Calculated properties

## RuIr₂NbO₈ in Cmm2, #35, -1% (001) biaxial strain
PBEsol results
lattice constant a: 6.379 Å
lattice constant b: 6.497 Å
lattice constant c: 6.228 Å
density: 9.090 g/cm³
mean distance to the nearest neighbour: 1.963 Å
shortest distance from Ir to its first shell of neighbours: 1.956 Å

## MgCo₆P₄ in P-6m2, #187, under uniaxial strain of +1% in the [0001] direction
r2SCAN results
volume: 11 Å³/atom
measured: unstrained MgCo6P4 (P-6m2): volume = 11.62 Å³/atom (diffraction)

## TaSSe in P21/m
r2SCAN results
remark: doubtful: it includes the strain energy of another functional's geometry
energy relative to the R3m order: -4.559 meV/atom

## HfTiNbN3 in P-3m1, -1.5% uniaxial strain along [0001]
PBEsol results
volume: 10 Å³/atom

## MnFe2CoNi8 in C2/m, +1% uniaxial strain along [100]
SevenNet-0 (machine-learned potential) results
volume: 11 Å³/atom

## MnP-type PtSi
PBEsol results
volume: 15 Å³/atom
measured: volume = 14.79 Å³/atom (diffraction)

## AuPdIn in P6₃/mmc, #194
SevenNet-0 (machine-learned potential) results
remark: without LO-TO splitting
top optical phonon: 149 cm-1

## BaSrVO₄ in Pna2₁, #33
PBE+U results
lattice constant a: 7.345 Å
lattice constant b: 10.37 Å
lattice constant c: 6.000 Å

## ordered CdTe₀.₅Se₀.₅ in P-4m2, #115, -4.5% (001) biaxial strain
PBE results
energy relative to the unstrained cell: 18.79 meV/atom
mean in-plane stress, positive in tension: -2.073 GPa

## beta-Hg in I4/mmm
TPSS results
density of states within about 0.2 eV of the Fermi level: 0.242 states/eV per atom
mean Fermi velocity: 11.71 10⁵ m/s

## Cd5Hg3Te8 in Pm, -1.5% biaxial strain in the (010) plane
PET-OMAD-S (machine-learned potential) results
volume: 34 Å³/atom

## WMoTe4, sheet, +1% biaxial strain in its plane
PBEsol results
mean distance to the nearest neighbour: 2.725 Å
height between the outermost atoms: 4.109 Å
shortest distance from W to its first shell of neighbours: 2.685 Å
longest distance from W to its first shell of neighbours: 2.858 Å